Calculations on SrRu2O6 (space group P-31m) (+1.6% biaxial strain in the (10-10) plane) with rVV10 yield a lowest optical phonon at the zone centre (negative if imaginary) of 107.8 cm⁻¹.

With LDA, we obtain for Sc2In2AlN5 (space group R3m) (at 4 GPa) a calculated smallest direct gap of 2.272 eV.

Calculations on Al4N3P (space group P3m1, no. 156) (at 12 gigapascals) with MACE-MPA-0 (machine-learned potential) (remark: without LO-TO splitting) yield a highest zone-center phonon frequency of 789 cm⁻¹.

Calculations on HfSeTe (space group P3m1) (+1% biaxial strain in the (0001) plane) with HSE12s yield a calculated band gap of 0.4 eV.

Calculations on Sn2Ge5Si (space group P3m1, no. 156) (+3% uniaxial deformation along [0001]) with HISS yield an energy relative to the unstrained cell of 10.54 meV/atom and a uniaxial stress, positive in tension of 4.388 GPa.

Calculations on MnRh2Ga (space group Fm-3m) with PBEsol yield a density of states within about 0.2 eV of the Fermi level of 0.623 states/eV per atom, a mean Fermi velocity of 2.195 10⁵ m/s, a spin polarisation near the Fermi level of 86.83 % and a largest spin moment on one atom of 3.407 μB.

Calculations on In3AlP2Sb2 (space group Cmm2, no. 35) with r²SCAN yield a density of 4.897 g/cm³, a mean distance to the nearest neighbour of 2.555 Å, a lattice constant a of 8.610 Å, a lattice constant b of 8.687 Å, a lattice constant c of 6.138 Å and a mean distance from the Sb site to its 4 nearest neighbours of 2.747 Å.

Calculations on orthorhombic SrH2 with r²SCAN (remark: without LO-TO splitting) yield a highest zone-center phonon frequency of 1081 cm⁻¹.

With PBEsol, we obtain for In2ZrF6 (space group C2/m, no. 12) (-2% uniaxial deformation along [100]) a lowest optical phonon at the zone centre (negative if imaginary) of 28.57 cm⁻¹, a mean electronic relative permittivity of 3.387 and a long-wavelength refractive index (mean over directions) of 1.840.

Calculations on La6As3P (space group Cm) (+0.5% uniaxial strain along [100]) with SevenNet-0 (machine-learned potential) yield a lowest optical phonon at the zone centre (negative if imaginary) of 51.65 cm⁻¹.

Calculations on Al4ZnGa (space group P4/mmm) (on the lattice of Mg4ZnGa) with PBEsol yield a resistivity times mean free path, ρλ (along c) of 6.228 10⁻¹⁶ Ω m².

Calculations on Cd2HgSnS4 (space group Pmm2) with WC (remark: doubtful) yield a mean electron effective mass of 0.45 electron masses.

With r²SCAN, we obtain for CuNiH3 (space group Pm-3m, no. 221) a formation energy of 0.2 eV per atom.

With PBEsol, we obtain for In3Al2GaSb6 (space group P31m, no. 157) (under biaxial strain of +1.5% in the (0001) plane, other dimensions fixed) an energy relative to the unstrained cell of 4.864 meV/atom and a mean in-plane stress, positive in tension of 1.562 GPa.

With PBEsol, we obtain for Ca3SiO5 (space group P-43m, no. 215) a mean electron effective mass of 0.44 electron masses.

Calculations on MoAs2 (space group P63/mmc) with MACE-MPA-0 (machine-learned potential) (remark: doubtful: it relaxed to a cell whose proportions differ from the given one's by over 8%) yield a volume of 19 Å³ per atom. When MoAs2 (C2) is measured, the volume is 16.77 Å³/atom (diffraction).